compound	space group	experimental value	theory	result
monoclinic Y₂O₃	C2/m, #12	bulk modulus = 159 GPa (powder, pressure-volume equation of state)	r²SCAN	band-gap shift per unit pressure 13.6 meV/GPa; theoretical change in band gap per unit volumetric strain -2.06 eV; theoretical a_V (lowest direct gap) -2.07 eV; B 152 GPa
BaBeSiO₄	Cm, #8	-	r²SCAN	band-gap shift per unit pressure 59.2 meV/GPa; theoretical change in band gap per unit volumetric strain -5.47 eV; theoretical a_V (lowest direct gap) -5.29 eV; B 92.4 GPa
AgGaS2	Pmn21	AgGaS2 (I-42d): bulk modulus = 60 GPa (isothermal, static compression)	r²SCAN	band-gap shift per unit pressure 57.9 meV/GPa; theoretical change in band gap per unit volumetric strain -3.34 eV; theoretical a_V (lowest direct gap) -3.35 eV; B 57.8 GPa
In₄Br₇	R3̄m, #166	-	r2SCAN+rVV10	band-gap shift per unit pressure -124 meV/GPa; theoretical change in band gap per unit volumetric strain 1.79 eV; B 14.5 GPa